* klockmannite copper monoselenide (P6₃/mmc), +3% biaxial strain in the (0001) plane: MACE-MPA-0 (machine-learned potential) cell volume per atom 21.5 Å^3/atom [observed: unstrained CuSe (P63/mmc): volume 19.31 Å³/atom (diffraction)]